[LDA] Hf2ZnIn [No. 123], (110) surface, 8.5 Å film: surface energy = 1.72 J/m²
[HSE06] BC8 elemental silicon, (110) surface, 4.7 Å film, hydrogen-capped: computed band gap = 2.78 eV; vs experiment: bulk Si (Ia-3): band gap 0.03 eV (far-infrared transmission)
[HISS] Sc3IrGa5 [No. 189], (10-10) surface, 22.8 Å film: density of states within about 0.2 eV of the Fermi level = 0.292 states/eV per atom
[HSE12] Sc6PtTe2 [No. 189]: computed band gap = 0.00 eV
[PET-OMAD-S (machine-learned potential)] In2Al5Sb7 [No. 119], Sn_Al (site 3 of 3), 1 in 10: substitution energy = 0.48 eV
[SevenNet-l3i5 (machine-learned potential)] Ba2ScIrO6 [No. 225], neutral Ba_i, 30-atom cell, from the pure elements: formation energy = 7.95 eV
[r2SCAN] Sn4SbP2 [R-3m], Bi substituting for Sn (6-fold site), 1 in 16: substitution energy = 0.14 eV
[r2SCAN] Ga2Al4P3As3 [No. 156]: lattice constant a = 3.930 Å, lattice constant c = 19.41 Å
[r²SCAN+SOC] NbIn [No. 139], neutral N_i, 24-atom cell: density of states within about 0.4 eV of the Fermi level = 0.532 states/eV per atom
[r2SCAN] Y2Zn5Si [P21/m], Cu substituting for Zn (3-fold site), 1 in 20: substitution energy = 0.22 eV
[PBEsol] TiCu2 [No. 194], (10-10) surface, 8.3 Å film: density of states within about 0.2 eV of the Fermi level = 1.039 states/eV per atom, spin polarisation near the Fermi level = 10.76 %, largest spin moment on one atom = 0.858 μB
[PBEsol] Cs2Ti2TeSe3 [No. 1]: formation energy = -1.12 eV per atom
[HSE06] Mg2Ni3In [No. 194], neutral V_In, 36-atom cell: density of states within about 0.4 eV of the Fermi level = 0.451 states/eV per atom
[EAM (force field)] Fe5CoPd4 [Pmmm]: bulk modulus = 168 GPa
[LDA] Y2Rh2Zn [Immm]: density of states within about 0.2 eV of the Fermi level = 0.525 states/eV per atom
[PBEsol] Sc2Zr3C4 [No. 12], (110) surface, 12.5 Å film: surface energy = 2.98 J/m²